MACE-MPA-0 (machine-learned potential) gives alpha-Cr2Ti (biaxially strained by -3% in the (001) plane) (remark: without LO-TO splitting) an ω_max(Γ) of 371 1/cm. BEEF-vdW predicts that AuBrCs2 (P4/mmm) (remark: without LO-TO splitting) has an ω_max(Γ) of 68 1/cm. DFT (r2SCAN) gives ScNi2P2 (P-3m1) (remark: without LO-TO splitting) an ω_max(Γ) of 370 1/cm. DFT (r2SCAN) gives GeTiZn (P-6m2) (remark: without LO-TO splitting) an ω_max(Γ) of 258 1/cm. MACE-MPA-0 (machine-learned potential) gives CaY2SnO6 (R3) (+3% biaxial strain in the (10-10) plane) (remark: without LO-TO splitting) an ω_max(Γ) of 545 1/cm. DFT (r2SCAN) predicts that Mg7ZnSn4 (P-43m) (on the lattice of Mg7ZnGe4) (remark: without LO-TO splitting) has an ω_max(Γ) of 349 1/cm. MACE-MPA-0 (machine-learned potential) gives Ge4S2SeTe (R3m) (remark: without LO-TO splitting) an ω_max(Γ) of 218 1/cm. DFT (r2SCAN) gives ScGe2 (Cmcm) (+1.2% uniaxial strain along [001]) (remark: without LO-TO splitting) an ω_max(Γ) of 267 1/cm. DFT (PBEsol) predicts that Se4Tl3V (I-43m) (remark: without LO-TO splitting) has an ω_max(Γ) of 373 1/cm. In the lab, it shows a highest zone-centre phonon of 366 cm⁻¹ (at 300 K, by Raman spectroscopy). DFT (PBEsol) predicts that Ca2GeSe4 (Ama2) (same cell size and shape as Sr2GeSe4) (remark: without LO-TO splitting) has an ω_max(Γ) of 276 1/cm. DFT (r2SCAN) predicts that As7Ge4N (R3) (same cell size and shape as Si4As7N) (remark: without LO-TO splitting) has an ω_max(Γ) of 493 1/cm. DFT-LDA gives PbGeTe4 (I422) (+0.5% biaxial strain in the (001) plane) (remark: without LO-TO splitting) an ω_max(Γ) of 162 1/cm. DFT (PBEsol) predicts that AsCuZn (P6_3mc) (biaxially strained by +0.8% in the (11-20) plane) (remark: without LO-TO splitting) has an ω_max(Γ) of 232 1/cm. hybrid DFT (HSE06) predicts that AlCo4Ga3Y2 (Amm2) (remark: without LO-TO splitting) has an ω_max(Γ) of 385 1/cm. WC gives L12 AlPt3 (remark: without LO-TO splitting) an ω_max(Γ) of 218 1/cm. rev-vdW-DF2 gives Ca3GaN3 (P4/mmm) (remark: without LO-TO splitting) an ω_max(Γ) of 777 1/cm. HISS predicts that CN (Pnnm) (biaxially strained by -3% in the (010) plane) (remark: without LO-TO splitting) has an ω_max(Γ) of 1562 1/cm. Experimentally, unstrained CN (Pbca) has a highest zone-centre phonon of 2340 cm⁻¹ (20 K, Raman spectroscopy). DFT (PBEsol) gives AgBr6Ca2Li (R3) (same cell size and shape as LiCa2AgCl6) (remark: without LO-TO splitting) an ω_max(Γ) of 341 1/cm. MACE-MPA-0 (machine-learned potential) predicts that Al2KNbO6 (R3) (remark: without LO-TO splitting) has an ω_max(Γ) of 747 1/cm. DFT (PBEsol) gives Sn2PbSi (I-42d) (-1% uniaxial strain along [110]) (remark: without LO-TO splitting) an ω_max(Γ) of 322 1/cm. DFT (r2SCAN) gives GaInPSb (Pmm2) (remark: without LO-TO splitting) an ω_max(Γ) of 304 1/cm. DFT (PBEsol) gives ScInF4 (C2/c) (remark: without LO-TO splitting) an ω_max(Γ) of 563 1/cm. DFT (r2SCAN) predicts that Cd3STe2 (Imm2) (biaxially strained by -3% in the (001) plane) (remark: without LO-TO splitting) has an ω_max(Γ) of 264 1/cm. SG4 predicts that SrLa2Cu (P4mm) (remark: without LO-TO splitting) has an ω_max(Γ) of 119 1/cm.